ZrRh3B (Pm-3m): theory against experiment

Lattice constant a. Calculations give 4.11 Å with r²SCAN. In the lab it is 4.094 Å (polycrystal).